- Y2In (P63/mmc), (10-10) surface, 13.8 Å film: GGA-PBE work function 3.00 eV
- (001)-oriented low-temperature Ni$_3$Sn$_2$ surface, 12.3 Å film: PW91 work function 4.40 eV
- graphite (C) (P6$_3$/mmc), free-standing 2D crystal, 1 layer: LDA (remark: doubtful) work function 4.48 eV; vs expt.: C (graphene, P63/mmc): work function = 4.5 eV (monolayer, UPS)
- MnNiCl$_4$, Mn-site In in a sheet, 16.7% In: GGA-PBEsol work function 5.37 eV
- (100)-oriented marcasite-type FeSe$_2$ surface, 11.8 Å film: WC (remark: doubtful) work function 4.59 eV
- (111)-oriented Cu3Au-type PtCu$_3$ surface, 4.3 Å film: GGA-PBE work function 5.05 eV
- LiTaO3 (Cmcm), (010) surface, 15.0 Å film: PW91 work function 5.38 eV
- (100)-oriented ThPt$_2$Si$_2$ surface (P4/nmm), 8.5 Å film: r²SCAN+SOC work function 4.10 eV
- (100)-oriented CaSb$_2$ surface (Cmcm), 9.1 Å film: GGA-PBEsol work function 3.66 eV
- (001)-oriented FeB-type TiSi surface, 9.9 Å film: LDA work function 4.22 eV
- (100)-oriented Pd$_2$Ni$_3$ surface (C2/m), 11.2 Å film: r²SCAN work function 4.63 eV
- (11$\bar{2}$0)-oriented Mn$_2$SbBi surface (P$\bar{6}$m2), 6.3 Å film: GGA-PBE work function 4.24 eV
- PbSiGe2 (R3m), (11-20) surface, 12.7 Å film: GGA-PBE work function 4.51 eV
- AgCuAl (R3m), (11-20) surface, 5.7 Å film: GGA-PBE work function 4.10 eV
- (110)-oriented Ni$_3$Zn$_2$Ga surface (P4/mmm), 7.9 Å film: GGA-PBE work function 4.64 eV
- (10$\bar{1}$0)-oriented Ta$_2$N surface (P$\bar{3}$m1), 5.4 Å film: r²SCAN work function 4.16 eV
- 2H-NbS$_2$, free-standing 2D crystal, 2 layers: r²SCAN work function 6.24 eV
- ordered In$_{0.5}$Ga$_{0.5}$Bi, slab cut parallel to the (001) plane, about 15 Å thick: GGA-PBE work function 4.39 eV
- (110)-oriented Mo surface, 8.8 Å film: GGA-PBE work function 4.10 eV; vs expt.: work function = 4.95 eV ((110) face)
- (110)-oriented γ-TiAl surface (P4/mmm), 16.0 Å film: GGA-PBEsol work function 4.10 eV
- ordered InP$_{0.5}$As$_{0.5}$, slab cut parallel to the (11$\bar{2}$0) plane, about 10 Å thick ({110} on the underlying cubic axes), with Al for the outermost In: RPBE work function 4.52 eV
- fluorite-type PtSn2 (Fm-3m), (111) surface, 7.4 Å film: GGA-PBEsol work function 4.30 eV
- (0001)-oriented NaBi$_3$ surface (P6$_3$/mmc), 8.4 Å film: GGA-PBEsol work function 3.70 eV
- (110)-oriented CuSe surface (F$\bar{4}$3m), 3.8 Å film: GGA-PBEsol work function 5.67 eV
- Nb4Se3S5, sheet: GGA-PBE work function 5.81 eV
- (110)-oriented VAu$_4$ surface (I4/m), 13.8 Å film: GGA-PBEsol work function 4.91 eV
- (100)-oriented PtPd surface (C2/m), 4.6 Å film: GGA-PBE work function 5.46 eV
- ScNbSe$_2$Te$_2$ (Pmn2$_1$), free-standing 2D crystal, 2 layers: optB88-vdW (remark: doubtful) work function 5.38 eV
- CoSi$_2$, slab cut parallel to the (111) plane, about 9 Å thick: r²SCAN work function 5.34 eV
- NbPSe (Immm), (100) surface, 3.4 Å film: GGA-PBE work function 4.40 eV
- (110)-oriented RhAl$_3$ surface (P4/mmm), 8.1 Å film: LDA work function 4.72 eV
- (100)-oriented BVS$_4$ surface (I$\bar{4}$), 12.6 Å film: GGA-PBEsol work function 5.27 eV